Simulation summary

Task: estimate the optPBE-vdW result for C_N (site 2 of 8) in InAlN2 (indium aluminum nitride) (Pm) (12.5% C substitution).
Answer: calculated energy separation between the highest filled and lowest empty states 0.000 eV

Task: estimate the TASK result for Sb_W (next to 6 Se) in WMoSeTe3 (P3m1) (12.5% Sb substitution) (remark: doubtful).
Answer: total spin moment ms of the cell 0.125 Bohr magnetons and highest spin magnetic moment among all atomic sites 0.043 Bohr magnetons

Q: What does r2SCAN-L give for P substituting for Te in Zr7Te (Fm-3m) (1 in 4) (remark: doubtful: it includes the strain energy of another functional's geometry)?
A: The ΔE_sub is 0.23 eV.

Task: estimate the HSE06 hybrid DFT result for a (100) film of PdZrAs2 (about 8 Å thick (on the ordered crystal's own axes), with Pt for the outermost Pd).
Answer: density of electronic states g(E) within roughly 0.2 eV on either side of the Fermi level 0.507 states/eV per atom

Task: estimate the DFT (PBEsol) result for a film, in (110) orientation, of intermetallic Ta3Ag2 (~7 Å thick, outermost Ag replaced by Au) (remark: doubtful).
Answer: density of electronic states g(E) within roughly 0.2 eV on either side of the Fermi level 0.762 states/eV per atom

Task: estimate the HSE12s result for a film, in (010) orientation, of intermetallic RhCu5 (roughly 7 angstroms thick).
Answer: E_vac − EF 4.50 eV

Q: What does DFT (PBEsol) give for Se_O in β-PbO2 (P42/mnm) (substitution level 1/16)?
A: The ΔE_sub is 2.49 eV.

Task: estimate the HISS result for the (11-20) surface of Ba2Pt2Al (R-3m) (4.4 Å film).
Answer: E_vac − EF 2.11 eV

Q: What does SevenNet-0 (machine-learned potential) give for a neutral Zn vacancy in Zr2MnZn (P4/mmm) (32-atom cell, from the pure elements)?
A: The E_form is 1.60 eV.

Q: What does DFT-LDA give for Ge_Ga in intermetallic VFeCoGa (F-43m) (25% Ge substitution)?
A: The density of electronic states g(E) within roughly 0.4 eV on either side of the Fermi level is 0.996 states/eV per atom, the spin polarization around the Fermi energy is 35.41 %, the total spin moment ms of the cell is 4.971 Bohr magnetons and the highest spin magnetic moment among all atomic sites is 0.657 Bohr magnetons.

Task: estimate the DFT (PBEsol) result for neutral Rb_i in Rb2Te5 (rubidium telluride) (C2/m) (supercell of 28 atoms, under rubidium-rich conditions) (remark: doubtful).
Answer: E_form -0.03 eV

Q: What does r2SCAN+rVV10 give for ZnCo3Te4O12 (P-1) (remark: not the ground state)?
A: The volume per atom is 11.9 Å³/atom.

Task: estimate the DFT (PBEsol) result for V substituting for Si in hexagonal WSi2 (P6222) (1 in 18) (remark: doubtful: the moment doesn't fit the electron count, so bands are partly filled on this k-mesh).
Answer: total spin moment ms of the cell 0.799 Bohr magnetons and highest spin magnetic moment among all atomic sites 0.572 Bohr magnetons

Task: estimate the HSE06 hybrid DFT result for a (001) slab of intermetallic MgSc6Ir5 (Immm) (13.7 Å thick film).
Answer: density of electronic states g(E) within roughly 0.2 eV on either side of the Fermi level 0.471 states/eV per atom

Task: estimate the r2SCAN+D3(BJ) result for I_Se (next to 3 Ge) in SnGeS2Se2 (P3m1) (substitution level 1/8).
Answer: calculated largest energy gap near the Fermi level 0.331 eV and calculated energy separation between the highest filled and lowest empty states 0.000 eV

Q: What does TASK give for CeCuOTe (P4/nmm)?
A: The density of electronic states g(E) within roughly 0.2 eV on either side of the Fermi level is 1.157 states/eV per atom, the spin polarization around the Fermi energy is 100 % and the highest spin magnetic moment among all atomic sites is 0.961 Bohr magnetons.

Q: What does DFT-LDA give for a neutral V interstitial in RbMnVBr6 (P312) (27-atom cell, from the pure elements) (remark: doubtful: it includes the strain energy of another functional's geometry)?
A: The E_form is -0.18 eV.

Task: estimate the r2SCAN meta-GGA result for Sc_Mo (site 2 of 2) in Zn3Mo2O9 (zinc molybdenum oxide) (P21/m) (substitution level 1/4).
Answer: total spin moment ms of the cell 3 Bohr magnetons and highest spin magnetic moment among all atomic sites 0.548 Bohr magnetons

Task: estimate the r2SCAN meta-GGA result for a neutral Sc-on-Fe antisite in ScMnFe2C (P4/mmm) (40-atom cell).
Answer: density of electronic states g(E) within roughly 0.4 eV on either side of the Fermi level 0.399 states/eV per atom, total spin moment ms of the cell 0.005 Bohr magnetons and highest spin magnetic moment among all atomic sites 2.519 Bohr magnetons

Q: What does PET-OMat-S (machine-learned potential) give for Ti3VC2N2 (C2/m) (remark: without LO-TO splitting)?
A: The highest Γ-point phonon frequency is 697 cm⁻¹.

Q: What does r2SCAN meta-GGA give for a (11-20) slab of HfTi3C2As2 (P3m1) (4.8 Å thick film)?
A: The density of electronic states g(E) within roughly 0.2 eV on either side of the Fermi level is 0.398 states/eV per atom.

Q: What does r2SCAN meta-GGA give for a neutral Cu-on-Pd antisite in LaPdCuZn (R3m) (32-atom cell, from the pure elements)?
A: The E_form is 1.14 eV.

Task: estimate the r2SCAN meta-GGA result for Cd8MgSnS2Te4Se4 (P2/m).
Answer: average distance from Sn to its 6 nearest neighbors 2.954 angstrom and average distance from Mg to its 6 nearest neighbors 2.872 angstrom

Task: estimate the r2SCAN meta-GGA result for intermetallic Y4IrIn (F-43m).
Answer: unit cell dimension a 13.69 angstrom

Task: estimate the DFT (PBEsol) result for Sb_Te (next to 3 Cd and 1 Zn) in Cd5ZnTe6 (cadmium zinc telluride) (I222) (substitution level 1/12).
Answer: unit cell dimension a 4.557 angstrom, b 7.717 angstrom, c 20.03 angstrom, avg. dopant–NN distance (4 neighbors) 2.724 angstrom and change in cell volume per atom -0.314 %

Q: What does PET-OMat-S (machine-learned potential) give for neutral In_Pd (site 1 of 6) in intermetallic Pd15AuIn4 (P4/mmm) (40 atoms per supercell, pure elements as reference)?
A: The E_form is -1.50 eV.

Q: What does HSE12 give for BeCdZnTe3 (P3m1)?
A: The calculated bandgap energy is 2.40 eV.

Q: What does DFT-LDA give for a neutral Li vacancy (site 1 of 6) in Li3TaO4 (P2/c) (48-atom cell)?
A: The calculated largest energy gap near the Fermi level is 4.076 eV and the calculated energy separation between the highest filled and lowest empty states is 0.114 eV.
Measurements on undoped Li3TaO4 (alloy, Fm-3m) find a band gap of 4.65 eV.

Task: estimate the optB88-vdW result for a (001) film of ZrAuAl2 (about 13 Å thick (on the ordered crystal's own axes)).
Answer: E_vac − EF 4.11 eV

Task: estimate the r2SCAN meta-GGA result for LuMoO4Cl (P-1).
Answer: calculated minimum direct band gap 3.497 eV

Task: estimate the HSE06 hybrid DFT result for a (100) slab of intermetallic WMo8 (I4/mmm) (9.4 Å thick film).
Answer: E_vac − EF 3.59 eV

Q: What does r2SCAN+D3(BJ) give for Zr2TaNbSe4Te4 (C2/m)?
A: The mass density is 6.798 g/cm3, the average distance from each atom to its closest neighbor is 2.739 angstrom, the unit cell dimension a is 26.74 angstrom, the b is 3.734 angstrom, the c is 6.467 angstrom and the interaxial angle β in the conventional cell is 104.0 deg.